DFT results

compound	space group	case	method	remark	atomic volume [Å3/atom]	measured
calcium metagermanate wollastonite	P-1	-	PET-OMAD-S (machine-learned potential)	-	14.4	volume 14.31 Å³/atom (diffraction)
Sr6In2O	Fm-3m	-0.5% uniaxial strain along [111]	PBEsol	-	32.5	-
YCu2AlGa	I4mm	at 15 GPa	PBEsol	-	15.0	-
Ag2AuSn4	C2/m	-	PBEsol	-	23.5	-
Hf2NbMo3	R-3m	-	LDA	-	17.5	-
Zn3SSe2	P3m1	-	PET-OMAD-S (machine-learned potential)	-	21.3	-
α-quartz silica	P3221	-	MACE-MPA-0 (machine-learned potential)	-	13.4	volume 12.58 Å³/atom (298 K, diffraction)
Ti3GaC	Pm-3m	-	OFR2	-	14.1	-
Ca2RhZnO6	C2/m	at 5 GPa	r2SCAN	-	11.2	-
Gd2CN2O2	P-3m1	-0.75% biaxial strain in the (0001) plane	PET-OMat-S (machine-learned potential)	-	14.7	-
Ca2ZrPdO6	Fm-3m	-	OFR2	-	12.5	-
KTlCl4	I41/a	-	r2SCAN	-	30.6	volume 30.33 Å³/atom (diffraction)
BiP (bismuth phosphide)	C2/m	at 0.5 GPa	r2SCAN	-	29.4	-
Au3In2	P-3m1	+0.8% biaxial strain in the (10-10) plane	MACE-MPA-0 (machine-learned potential)	-	22.1	-
ordered Si0.5Sn0.25Ge0.25	C2/m	-	MS1	doubtful: a label or description may not fit the structure that was computed	26.4	-
C18H10F2N2	P21/c	-	rVV10	-	9.5	-
ordered MoReS3.5Te0.5	Pm	-	rVV10	-	19.3	-
BaZn2	Imma	-	HSE06	-	27.0	-
Ga7N3As4	R3m	at 4 GPa	PBEsol	-	16.8	-
Mn2P2O7 (manganese pyrophosphate)	P21/c	-	r2SCAN	-	11.3	Mn2P2O7 (C2/m): volume 11.45 Å³/atom (diffraction)
corundum-type vanadium sesquioxide	-	+1% biaxial strain in the (11-20) plane	PBEsol	doubtful	9.5	unstrained V2O3 (R-3c): volume 9.88 Å³/atom (diffraction)
CrCu3Al2	Cmmm	-	PBEsol	-	12.9	-
Fe4Ni	I4/m	-	SevenNet-l3i5 (machine-learned potential)	-	11.7	-
Ti5Co4Al	P4/mmm	-2% biaxial strain in the (110) plane	PBEsol	-	13.1	-
MgIn2HfO6	R-3	-	r2SCAN	-	12.4	-
KNiO6I	P312	-	PET-OMAD-S (machine-learned potential)	-	14.7	-
ZrPtSe2Te2	P-3m1	-	rev-vdW-DF2	-	25.8	-
ordered Sc0.5Ga1.5NAs	Cm	at 3 GPa	r2SCAN	-	16.7	-
In4NP2As	Pm	-3% biaxial strain in the (100) plane	PBEsol	-	22.2	-
MoReS4	P-3m1	at 1.5 GPa	r²SCAN+D3(BJ)	-	17.3	-
Kr	P63/mmc	at 8 GPa	LDA	-	26.5	-
ScCuGa2	Cmcm	-	PET-MAD-S 1.6 (machine-learned potential)	-	15.9	-